Crystal & Space group & Case & Method & Remark & ω$_{max}$(Γ) [cm⁻¹] & experiment \\
\hline
Ti2Se & P63/mmc & on the lattice of Ti2S & HSE & without LO-TO splitting & 398 & - \\
CsAuZnSe$_2$ & Cmme, #67 & shear strain of +3.38% between the [001] and [100] directions & GGA-PBEsol & without LO-TO splitting & 230 & - \\
TaIrCu & Imm2 & - & HSE & without LO-TO splitting & 230 & - \\
perovskite KTO & - & initial space group: Pm-3m & GGA-PBEsol & without LO-TO splitting & 528 & highest zone-centre phonon 543 cm⁻¹ (powder, 300 K, infrared reflectivity) \\
RbYS$_2$ & P$\bar{3}$m1, #164 & - & GGA-PBEsol & without LO-TO splitting & 269 & - \\
wolframite-type indium vanadate & - & - & r²SCAN & without LO-TO splitting & 827 & InVO4 (Cmcm): highest zone-centre phonon 918 cm⁻¹ (Raman) \\
NiAuIn & Imma, #74 & uniaxially strained by +3% along [010] & r²SCAN & without LO-TO splitting & 242 & - \\
In$_2$Al$_2$PAs$_3$ & P$\bar{4}$m2, #115 & biaxial ε$_∥$ = +2%, (110) plane & PET-MAD-S 1.6+D3(BJ) (machine-learned potential) & without LO-TO splitting & 380 & - \\
Al4P3As & I-42m & -1.2% uniaxial strain along [001] & GGA-PBEsol & without LO-TO splitting & 430 & - \\
ZrAgAl2 & P4/mmm & - & optB88-vdW & without LO-TO splitting & 288 & - \\
WAlO$_4$ & C2/m, #12 & - & PET-OMAD-S (machine-learned potential) & without LO-TO splitting & 861 & - \\
AgCd2InS4 & I-42m & at 3 GPa & SevenNet-l3i5+D3(BJ) (machine-learned potential) & without LO-TO splitting & 323 & - \\
magnesium fluoride & Fd$\bar{3}$m, #227 & - & GGA-PBEsol & without LO-TO splitting & 625 & MgF2 (rutile, P42/mnm): highest zone-centre phonon 511.2 cm⁻¹ (single crystal, 300 K, Raman spectroscopy) \\
chalcostibite copper antimony disulfide & - & - & r²SCAN & without LO-TO splitting & 340 & CuSbS2 (chalcostibite, Pnma): highest zone-centre phonon 335 cm⁻¹ (film, Raman) \\
Y$_4$AsBiSb$_2$ & Cmmm, #65 & biaxial ε$_∥$ = -1.2%, (001) plane & MACE-MPA-0 (machine-learned potential) & without LO-TO splitting & 187 & - \\
ordered GaTe$_{0.5}$S$_{0.5}$ & P6$_3$mc, #186 & biaxial ε$_∥$ = +1.6%, (0001) plane & MACE-MPA-0+D3(BJ) (machine-learned potential) & without LO-TO splitting & 279 & - \\